Simulation summary

compound  space group  theory  remark  formation energy [eV/atom]  expt.
CsKH4N2  No. 6  PET-OMAD-S (machine-learned potential)  -  -0.40  -
Ba2PdH4  I4/mmm  DFT (PBEsol)  -  -0.55  -
VNbN2  No. 25  RPA@r2SCAN  -  -1.15  -
ordered Sn0.125Si0.875C  No. 160  DFT-LDA  -  -0.07  -
Zr2AgZn  No. 123  mBEEF  -  -0.19  -
Sr2ScLaIr  No. 123  BLYP  -  -0.09  -
Ta6MoRh  No. 65  r2SCAN+SOC  -  -0.20  -
Zr4AuAlN2  No. 187  r2SCAN+SOC  -  -1.22  -
InB2AlN4  No. 82  DFT (r2SCAN)  -  -0.74  -
InLuZn  No. 189  SevenNet-l3i5 (machine-learned potential)  -  -0.40  -
TiPdAu  No. 107  DFT (PBEsol)  -  -0.63  -
MgRh2PdB  No. 123  AM05  -  -0.40  -
AsTaO4  No. 88  MACE-MPA-0+D3(BJ) (machine-learned potential)  -  -2.14  -
Ca2ScAg3  No. 123  mBEEF  -  -0.36  -
MgZr3As  Pm-3m  DFT (PBEsol)  -  -0.05  -
B5As2Sb3  No. 44  DFT (PBEsol)  -  0.24  -
lutetium(III) phosphate  No. 125  AM05  -  -2.84  LuPO4 (I41/amd): formation enthalpy = -1956 kJ/mol (powder, 298.15 K, oxide-melt solution calorimetry)
VW2S4  C2/m  MACE-MPA-0 (machine-learned potential)  -  -0.64  -
RbNaZnO2  No. 15  hybrid DFT (HSE06)  -  -1.35  -
Cu2ZnI4  P-42m  DFT (r2SCAN)  -  -0.55  -
Ca3BSbO3  P63/mmc  DFT (r2SCAN)  -  -2.60  -
Lu3GaSiGe3O14  No. 12  WC  doubtful: it includes the strain energy of another functional's geometry  -2.56  -
HfNiSi  I4/mmm  DFT-LDA  doubtful: it includes the strain energy of another functional's geometry  -0.86  -
BSi2P  I-42d  DFT (PBEsol)  -  -0.18  -